Calculated properties

| compound | symmetry | system | method | calculated band-gap energy [eV] | experimental value |
|---|---|---|---|---|---|
| Br9Cs3Sb2 | #164 | - | PBE+D3 | 1.86 | optical gap = 2.52 eV (powder, absorption edge) |
| O12Rb2Se4Zn3 | #14 | on the r2SCAN structure | CAM-B3LYP | 8.74 | - |
| zircon-type LuO4V | #141 | on the r2SCAN structure | B3LYP | 4.76 | band gap = 3.8 eV (single crystal) |
| NiWO4 | P2/c | - | r²SCAN, corrected for spin-orbit coupling | 2.15 | optical gap = 3.0 eV (from a Tauc plot that assumes an indirect gap, at room temperature, by optical absorption, on a platelet of compacted powder) |
| B1 MnO | - | on the r2SCAN+U structure | B3LYP | 3.33 | band gap = 3.6 eV |
| Cs2MgSn3Se8 | P212121 | - | optB88-vdW | 1.03 | band gap = 1.92 eV (orthorhombic) |
| LiSrBO3 | P21/c | - | r²SCAN+rVV10 | 5.31 | LiSrBO3 (P21/c): optical gap = 5.81 eV (powder, Gd-doped phosphor study, sol-gel, diffuse reflectance) |
| ClNa3O4W | #129 | - | HSE06+D3 | 6.36 | - |